r2SCAN meta-GGA predicts that Hf4NbMoN6 (space group Amm2) has a B0 of 288 GPa.

r2SCAN meta-GGA predicts that PdNiInBi (space group P4mm) has an a-axis lattice constant of 3.751 Å, a cell length c of 5.471 Å, a calculated density of 10.54 g/cm3 and an average distance from each atom to its closest neighbor of 2.647 Å.

DFT (PBEsol) gives BiAsO4 (space group I41/amd) a lowest Γ-point phonon frequency excluding acoustic modes (imaginary reported as negative) of 63.34 cm-1, an average ε∞ of 4.926, a strong optical absorption onset E_onset at 10 μm⁻¹ of 3.342 eV, a reflectance (589 nm) of 17.20 %, a refractive index at 589 nm of 2.417 and an extinction coefficient at 589 nm of 0.000. When BiAsO4 (β, I41/a) is measured, the refractive index is 2.2 (at 589 nm, only one index listed).

DFT (PBEsol) gives Mn3Pt (space group Pm-3n) (remark: not the ground state) a ΔHf of 0.03 eV/atom.

SCAN gives La2Zr2O7 (space group Fd-3m) (+1% biaxial strain in the (001) plane) an electron band mass of 1.03 m_0.

r2SCAN meta-GGA gives MgAc2O4 (space group I4/mmm) a ΔHf of -3.48 eV/atom.

DFT-LDA gives B2 CaSe a hole effective mass (harmonic mean over directions) of 0.281 m_0.

rVV10 predicts that urea (CH₄N₂O) (at a pressure of 3 GPa) has a calculated direct band gap of 4.843 eV. In the lab, CH4N2O (P-421m) at ambient pressure shows an optical gap of 6.18 eV (optical data).

DFT (PBEsol) predicts that monoclinic CoCu₅ (space group P2/m) has a ΔHf of 0.08 eV/atom.

DFT (PBEsol) predicts that trigonal Al₃PAsSb (space group P3m1) has an atomic volume of 24.1 Å^3/atom.

SG4 predicts that orthorhombic InGa₄P₂As₃ (space group Imm2) (-3% axial strain in the [010] direction) has a hole effective mass (harmonic mean over directions) of 0.289 m_0.

HSE06 hybrid DFT predicts that CrB-type YGe (space group Cmcm) has an atomic volume of 22.6 Å^3/atom.

HSEsol predicts that orthorhombic NiPtCuAl₃ (space group Pmm2) has a calculated energy gap of 0.00 eV.

DFT-LDA gives orthorhombic InAl₃N₂Sb₂ (space group Cmm2) (remark: doubtful: it includes the strain energy of another functional's geometry) a ΔHf of -0.41 eV/atom.

DFT (PBEsol) predicts that SnGeSi4N8 (space group Pm) (+1% uniaxial strain along [100]) has an electron band mass of 0.43 m_0.

vdW-DF2 gives orthorhombic CsLaCdSe₃ (space group Cmcm) a calculated direct band gap of 2.063 eV.